wittichenite BiCu3S3 by DD-RSH-CAM with spin-orbit coupling → calculated electronic band gap 1.50 eV [measured: optical gap = 1.4 eV (direct forbidden Tauc fit, optical absorption)]
LaTb4S6 (Cmcm) by r²SCAN → average volume per atom 23.0 Å³/atom
Mg3ZnO4 (I4/mmm) by HSE → calculated electronic band gap 4.43 eV
VO (Pmmn) by r²SCAN+U (remark: without scattering by spins) → BTE-calculated LTC along the a axis at 300 K using r2SCAN+U 73.56 W/(m·K), lattice thermal conductivity along the b axis at 300 K (BTE, r2SCAN+U) 62.36 W/(m·K), r²SCAN+U Boltzmann transport lattice thermal conductivity κ_lat along [001] at 300 K 55.73 W/(m·K), largest principal value of the r2SCAN+U BTE lattice thermal conductivity tensor at 300 K 73.56 W/(m·K), r2SCAN+U BTE mean phonon thermal conductivity at 300 K neglecting phonon-isotope scattering 63.93 W/(m·K)
CaBeSn2P4 (I-4) by B3LYP, of the electrons alone, at long wavelengths → linear birefringence 0.087, refractive index 2.989
Zn2ZrO4 (P4322) by HSE → formation energy from the elements -2.34 eV per atom
arsenopyrite-type RuSbS by a thermal average over PBEsol's bands (fitted to HSE06's, with spin-orbit coupling) → electron conductivity effective mass (HSE06) 1.887 m_0, hole transport effective mass m*_σ from HSE06 bands 0.630 m_0
Zn2GeS4 (I-4), temperature: 300 by r²SCAN → max. principal κ_L (300 K, BTE, r2SCAN) 11.38 W/(m·K), mean κ_lat at 300 K with no phonon–isotope scattering (r2SCAN phonon BTE) 11.57 W/(m·K), four-phonon scattering fraction for heat-carrying modes at 300 K from the Boltzmann transport equation with r2SCAN 6.6 %, phonon mean free path at 50% cumulative lattice thermal conductivity at 300 K (BTE, r2SCAN) 145.9 nm, BTE-calculated LTC along the a axis at 300 K using r2SCAN 11.38 W/(m·K), κ_ph(300 K) parallel to b from the Peierls–Boltzmann equation at the r²SCAN level 11.38 W/(m·K)
TaFe2 (P63/mmc) by r²SCAN → calculated electronic band gap 0.00 eV [measured: band gap = 0 eV (metallic, no gap)]
CuSc5Se4 (I4/m) by r²SCAN → crystal density 4.98 g/cm³, E_compound − E_competing phases 28 meV/atom, crystal binding energy relative to isolated atoms 4.91 eV per atom, DOS(E_F) 0.30 per eV per atom
Pd5Al6 (Immm) by r²SCAN → net magnetization 0.00 μ_B/atom
CuCr2Te4(111) (Fd-3m) by r²SCAN → work function 4.70 eV
GaAlO3 (R32), (0001) surface by r²SCAN → surface energy per unit area 1.52 J m⁻²
AgIn2AsTe2 (I-4m2) by Meep, on r²SCAN+rVV10 with the gap of HSE06 → WGP extinction ratio at 365 nm 19.3 dB, wire-grid transmittance T at λ = 365 nm 71 %
TiNb2C3 (C2/m) by r²SCAN, at 300 K with vibrations → V(300 K) from r2SCAN with phonon contributions 11.00 Å³/atom
ScVO2(SeO3)2 (P21/c) by HSE → average volume per atom 14.9 Å³/atom [measured: volume = 14.49 Å³/atom (298 K, diffraction)]
lithium borocarbide (LiBC) (P63/mmc) by MPB, on r²SCAN with the gap of HSE06 → min. pitch of two adjacent waveguides operating at 1310 nm 905 nm
Dy4MgS7 (Cm) by r²SCAN → bulk modulus K 79 GPa
LaNiCl (P-3m1) by HSE → calculated smallest direct band-gap energy E_g,dir 0.69 eV
VP2O7 (P21) by r²SCAN+U (remark: the magnetic order is undecided) → net magnetization 0.10 μ_B/atom
lithium potassium sulfate (KLiSO4) (Pna21) by r²SCAN → net magnetization 0.00 μ_B/atom
β-Na2CuP2O7 by r²SCAN+U → average volume per atom 12.7 Å³/atom [measured: volume = 12.77 Å³/atom (diffraction)]
barium selenite (BaSeO3) (P21/m) by r²SCAN+rVV10 → average volume per atom 17.1 Å³/atom
β-Mn-type Mo3Al2C by GGA-PBEsol → formation energy from the elements -0.21 eV per atom